- Ba2TiMnO6 (P4/mmm): MACE-MPA-0 (machine-learned potential) (remark: not the ground state) cell volume per atom 13 Å^3/atom
- Pd2Ni2SiGe3 (Pm), biaxially strained by -1% in the (001) plane: DFT-PBE mean density of states in a window of roughly ±0.2 eV centred on EF 0.298 states/eV per atom
- Cd4S2SeTe (P3m1): Stillinger-Weber (force field) (remark: without LO-TO splitting) highest phonon wavenumber at q = 0 (without LO–TO splitting) 356 cm^-1
- B2 CoFe (Pm-3m): DFT-PBEsol cell volume per atom 11 Å^3/atom; vs lab value: volume 11.66 Å³/atom (diffraction)
- PtPdNi2Si4 (Pm), +2% biaxial strain in the (100) plane: CHGNet 0.3.0 (machine-learned potential) strain energy Es 2.762 meV/atom, average in-plane normal stress (+ tensile, − compressive) 1.408 GPa
- NbAlC2 (P4/mmm): PET-OMat-S (machine-learned potential) cell volume per atom 11 Å^3/atom
- WGe (P-6m2): DFT-PBE cell volume per atom 16 Å^3/atom
- ordered Al0.25Ga0.75As (P-43m), in the AlIn3As4 lattice: DFT-PBEsol (remark: doubtful) lowest zone-center optical phonon frequency (negative if imaginary) 80.87 cm^-1
- KRbCu2F6 (Fm-3m): DFT-PBE polycrystalline Poisson's ratio ν (Hill average) 0.305, polycrystalline P-wave velocity 5.118 km/s, transverse elastic wave velocity in the polycrystal 2.711 km/s, θD^el 374.0 K
- Cu4In3GaO8 (P2/m), +2% uniaxial strain along [100]: DFT-PBEsol strain energy Es 2.106 meV/atom, uniaxial stress σ (positive in tension) 2.792 GPa
- ordered W0.25Mo0.75S2 (P-6m2), biaxially strained by -0.8% in the (0001) plane: optB88-vdW (remark: doubtful: it includes the strain energy of another functional's geometry) strain energy Es -1.253 meV/atom
- AuScSn2O6 (Pmm2): DFT-PBEsol (remark: doubtful) direction-averaged hole mass mh (harmonic mean) 2.124 m_0
- ZrWVC3 (P3m1): DFT-PBEsol mean density of states in a window of roughly ±0.2 eV centred on EF 0.469 states/eV per atom
- cubic perovskite TlMnF3: r²SCANh calculated band gap 3.9 eV
- Hg3Cd (P63/mmc): DFT-PBE (remark: doubtful) calculated density 11.10 g/cm^3, a 7.230 Å, mean Cd-site bond distance (CN = 12) 3.370 Å
- HfMoN (Pm): DFT-r2SCAN mean Mo-site bond distance (CN = 3) 2.127 Å
- m-ZrO2, +1.6% biaxial strain in (010), no Poisson relaxation: PBE0@PBE calculated minimum direct energy gap 6.409 eV; vs lab value: unstrained ZrO2 (monoclinic, P21/c): smallest direct gap 5.3 eV (electron energy loss spectroscopy)
- tetragonal HfO2: PET-OMat-S (machine-learned potential) total energy with respect to the Pca21 structure 24.82 meV/atom
- La2NiZnO6 (R-3): DFT-PBEsol (remark: without LO-TO splitting) highest phonon wavenumber at q = 0 (without LO–TO splitting) 645 cm^-1
- ordered W0.5Mo0.5O3 (P4mm): DFT-PBEsol lowest zone-center optical phonon frequency (negative if imaginary) -202.0 cm^-1
- CoAgCu2 (C2/m): DFT-PBE cell volume per atom 13 Å^3/atom
- Cr4ZnGeC2 (P-6m2): SevenNet-l3i5 (machine-learned potential) formation enthalpy -0.2 eV per atom
- FeInO3 (R32), at 4 gigapascals: DFT-PBEsol magnetization M 0.0 Bohr magnetons per atom
- SnGeN2 (P21/c): SevenNet-0 (machine-learned potential) bulk modulus B 34 GPa